AgCu5S4 (space group Pmmn, #59) by r2SCAN meta-GGA => nearest-neighbour bond length d(Cu–S) 2.17 Å, nearest-neighbour bond length d(Ag–S) 2.54 Å
LaMgCuGe2 (space group I-4m2, #119) by r2SCAN meta-GGA => number of 4s electrons per germanium atom in filled states 1.4, occupied Ge 4s band center relative to the Fermi level -9.10 eV, number of 4p electrons per germanium atom in filled states 3.4, occupied Ge 4p band center relative to the Fermi level -3.07 eV
ordered ScHf0.5Zr0.5 (space group Pmm2, #25) by r2SCAN meta-GGA => volume-normalized absorption cross section of a small nanosphere in water (400–700 nm) 20 μm²/μm³, volume-normalized absorption cross section of a small nanosphere in water (700–1350 nm) 5.1 μm²/μm³
MgGaO(BO3) (space group Pnma, #62) by GW (G₀W₀@r2SCAN) => theoretical energy gap 6.54 eV
Ca2Co2Ge2N (space group C2/m, #12) by r2SCAN meta-GGA => G-modulus 52.4 GPa, Young's modulus of elasticity 130 GPa, Poisson ratio (ν) 0.24, volumetric mass density 5.19 g/cc, B 82.4 GPa, universal anisotropy index A^U 0.71
Ca5Mg2Ga (space group Pbam, #55) by r2SCAN meta-GGA => plasma frequency 2.76 eV, rms band velocity at the Fermi level 3.50 ×10⁵ m/s, product of resistivity and mean free path 24.7 ×10⁻¹⁶ Ω m², smallest intraband plasma frequency 2.59 eV, ω_p,max 2.89 eV, product of resistivity and electron mean free path along the most favourable axis 22.4 ×10⁻¹⁶ Ω m²
Rb2Tl3PuO6 (space group C2/m) by r2SCAN meta-GGA => 300 K effective density of valence-band states N_V 3.3e+19 per cm³, VB1–VB2 splitting in the spin channel of the VBM 0.55 eV, separation of the valence-band edges of the two spin channels 0.01 eV
CsRbCeBr6 (space group P-31c, #163) by r2SCAN+rVV10 => mean Bader atomic volume of cesium 39.5 Å³, mean Bader atomic volume of rubidium 29.9 Å³, mean Bader atomic volume of cerium 18.7 Å³, mean Bader atomic volume of bromine 43.8 Å³
C24H18N6 (space group P-1, #2) by r2SCAN+rVV10 => V/N 9.6 A^3/atom [measured: volume = 10.20 Å³/atom (298 K, diffraction)]
FeCoAlSi (space group Pmmm, #47) by HSE06 hybrid DFT => size of the largest magnetic moment inside any cobalt atomic sphere 1.02 μ_B, size of the largest magnetic moment inside any iron atomic sphere 0.80 μ_B
LaSb3Se6 (space group P21/m, #11) by r2SCAN+rVV10 => number of 4p electrons per selenium atom in filled states 4.5, VBM-referenced center of mass of the occupied Se 4p partial DOS -2.54 eV
Fe3PdAs4 (space group Pm) by r2SCAN meta-GGA => spontaneous magnetization 0.19 T, spin polarization P at the Fermi energy 56 %